Simulation summary

Ti3ZrSe8 (C222) / GFN1-xTB (tight binding) / mean atomic volume: 23 Å^3/atom
In6P5As (Pmm2) / LDA / mean atomic volume: 25 Å^3/atom
PbSnO3 (P4/mbm) / PBE / mean atomic volume: 14 Å^3/atom; vs measured: PbSnO3 (Fd-3m): volume = 15.39 Å³/atom (diffraction)
1T-platinum diselenide (P-3m1), (0001) plane strained biaxially by -2% / vdW-DF-cx / mean atomic volume: 20 Å^3/atom; vs measured: unstrained PtSe2 (P-3m1): volume = 20.18 Å³/atom (diffraction)
PbSi3C3Sn (P3m1) / rev-vdW-DF2 / mean atomic volume: 16 Å^3/atom
Cd4MgO5 (Cm), under an applied pressure of 2.5 GPa / PET-OMAD-S+D3(BJ) (machine-learned potential) / mean atomic volume: 15 Å^3/atom
TaScC2 (P6_3/mmc), (11-20) plane strained biaxially by +1% / PET-OMat-S (machine-learned potential) / mean atomic volume: 12 Å^3/atom
VNbTi2N4 (Pmmm), (001) plane strained biaxially by -2% / PBEsol / mean atomic volume: 9 Å^3/atom
tetrataenite (FeNi), (001) plane strained biaxially by +1% / EAM (force field) / mean atomic volume: 11 Å^3/atom; vs measured: unstrained FeNi (P4/mmm): volume = 11.49 Å³/atom (diffraction)
MgPbS2 (R-3m) / AM05 / mean atomic volume: 22 Å^3/atom
NiW (P4/mmm), (001) plane strained biaxially by +0.8% / PBEsol / mean atomic volume: 13 Å^3/atom
WTaC2 (Pmm2) / revTPSS / mean atomic volume: 11 Å^3/atom
Mo (P63/mmc) / PBE / mean atomic volume: 16 Å^3/atom; vs measured: Mo (Im-3m): volume = 15.57 Å³/atom (diffraction)
lead selenide (P6_3/mmc) / LDA / mean atomic volume: 34 Å^3/atom; vs measured: PbSe (Fm-3m): volume = 28.45 Å³/atom (120 K, diffraction)
lead titanate (P6_3/mmc) / PBEsol / mean atomic volume: 12 Å^3/atom; vs measured: PbTiO3 (P4mm): volume = 12.63 Å³/atom (diffraction)
perovskite rubidium manganese fluoride, +3% [110] uniaxial strain / LDA / mean atomic volume: 14 Å^3/atom